Crystal & Symmetry & Case & Theory & Result & lab value \\
\hline
monoclinic RhIrSi$_2$ & P2$_1$/m, #11 & without spin polarization & r2SCAN & modulus of elasticity in shear 100 GPa; Young's modulus E 261 GPa & - \\
Lu2BeB2O7 & P-421m & - & HSE06 & V/N 9.3 Å3/atom & - \\
orthorhombic Ti$_2$Fe$_2$H & Pmma, #51 & - & r2SCAN & mass density 6.12 g/cc; formation energy ΔE$_{cp}$ relative to the most competing phases 91 meV per atom; E$_{coh}$ per atom 4.44 eV per atom; density of states at the Fermi level 0.50 per eV per atom & - \\
hexagonal LuCo$_2$Be$_3$ & P6/mmm, #191 & - & r2SCAN & bulk modulus 127 GPa & - \\
monoclinic Ac$_2$NiPdO$_6$ & C2/m, #12 & - & r2SCAN+U & V/N 12.8 Å3/atom & - \\
monoclinic MnCrO$_4$ (manganese chromate) & P2$_1$/c, #14 & - & r2SCAN+rVV10 & magnetization M 0.00 Bohr magnetons per atom & Mn0.5Cr0.5O2 (alloy, orthorhombically distorted rutile, CaCl2 type, Pnnm): saturation moment per atom 0.107 μB \\
PtGaSe3 & P3m1 & - & HSE06 & calculated bandgap energy 0.81 eV & - \\
KFe2F6 & Imm2 & - & r2SCAN+U & maximum atomic magnetic moment μ$_{max}$ 4.06 μB; net magnetization 0.09 T; lowest energy among non-FM spin configurations, referenced to FM -87 meV per magnetic atom & - \\
monoclinic Rb$_2$TlLuF$_6$ & P2$_1$, #4 & - & HSE06 & V/N 21.0 Å3/atom & - \\
hexagonal Fe$_3$V$_2$O$_8$ & P6$_3$mc, #186 & - & a learned potential, on a structure that the potential relaxed and DFT didn't & mean atomic volume of the structure optimised with a machine-learned potential and not with DFT 10.51 Å3/atom; E$_f$ (MLIP energy and geometry, not DFT-relaxed) -2.005 eV per atom; machine-learned force field energy above the hull of competing phases (MLFF-optimised geometry, not optimised by DFT) 82 meV per atom & - \\
rhombohedral NaBaLa$_3$O$_6$ & R$\bar{3}$c, #167 & - & r2SCANh & V/N 15.6 Å3/atom & - \\
rhombohedral Fe$_3$VO$_6$ & R3, #146 & gap: HSE06, wavelength: 589, thickness: 500 & r2SCAN+U with independent particles and HSE06's gap & independent-particle electronic dielectric constant 5.96 & - \\
Pr4Mn3GeO12 & P-1 & - & HSE06 & mass density 6.79 g/cc & - \\
rhombohedral Tc$_3$S$_2$Br$_5$ & R3, #146 & - & r2SCAN+rVV10 & heat of formation -0.60 eV per atom & - \\
monoclinic Pt$_3$CrO$_8$ & P2/m, #10 & - & r2SCAN & maximum atomic magnetic moment μ$_{max}$ 1.98 μB; net magnetization 0.19 T; abs((N_↑ − N_↓)/(N_↑ + N_↓)) at E$_F$ 90 %; lowest energy among non-FM spin configurations, referenced to FM 6 meV per magnetic atom & - \\
orthorhombic BaMn$_3$O$_4$ & Pmn2$_1$, #31 & - & r2SCAN+U & maximum atomic magnetic moment μ$_{max}$ 3.98 μB; net magnetization 0.47 T; lowest energy among non-FM spin configurations, referenced to FM -104 meV per magnetic atom & - \\
delafossite CuFeO2 & R-3m & - & r2SCAN+U+rVV10 & maximum atomic magnetic moment μ$_{max}$ 3.98 μB; net magnetization 0.00 T; lowest energy among non-FM spin configurations, referenced to FM -10 meV per magnetic atom & ordered moment 4.4 μB (delafosite, for Fe), saturation moment per atom 1.25 μB (delafossite, rhombohedral, powder, in a saturating field, 8 K, pulsed-field magnetization) \\
orthorhombic CaCuO$_2$ & Cmcm, #63 & - & PBEsol & magnetization M 0.00 Bohr magnetons per atom & - \\
orthorhombic YNiSi & Pnma, #62 & - & r2SCAN & magnetization M 0.00 Bohr magnetons per atom & - \\
Ti2Mn4Au3 & P4/nmm & - & r2SCAN & calculated bandgap energy 0.00 eV & - \\
Rb2CeCl6 & P-3m1 & - & r2SCAN+rVV10 & heat of formation -2.37 eV per atom & - \\
Sm3Ir2Si2 & Cmcm & - & r2SCAN & heat of formation -1.02 eV per atom & - \\
Y2ZnSe4 & Fd-3m & - & HSE06+D3 & magnetization M 0.00 Bohr magnetons per atom & - \\
hexagonal NiPd$_2$Bi$_2$ & P$\bar{6}$m2, #187 & - & r2SCAN & magnetization M 0.00 Bohr magnetons per atom & - \\
monoclinic LiMnO$_2$ (lithium manganese(III) oxide) & P2$_1$/c, #14 & - & r2SCAN+U+rVV10 & heat of formation -2.14 eV per atom & LiMnO2 (Pmmn): formation enthalpy -839.4 kJ/mol (powder, 300 K) \\
monoclinic SrSb$_2$O$_4$ & C2/c, #15 & - & HSE06 & calculated bandgap energy 2.54 eV & - \\
monoclinic Li$_2$Ag$_4$O$_3$ & C2/m, #12 & - & TASK & calculated E$_g$^dir − E$_g$ (TASK) 0.05 eV & - \\
trigonal SrSO$_4$·H$_2$O & P3$_2$, #145 & - & r2SCAN+rVV10 & mass density 3.31 g/cc; E$_{coh}$ per atom 4.66 eV per atom & - \\
hexagonal LiTh$_2$Co$_3$ & P6$_3$/mmc, #194 & without spin polarization & r2SCAN & V/N 16.1 Å3/atom & - \\
tetragonal Ti$_3$Mo$_2$S$_2$ & I4/mmm, #139 & - & r2SCAN & magnetization M 0.00 Bohr magnetons per atom & - \\
tetragonal Cs$_2$AgPdBr$_5$ & P4/mmm, #123 & - & r2SCAN+rVV10 & magnetization M 0.00 Bohr magnetons per atom & - \\
triclinic LiCo$_3$O$_5$ & P$\bar{1}$, #2 & - & r2SCAN+U & V/N 9.1 Å3/atom & - \\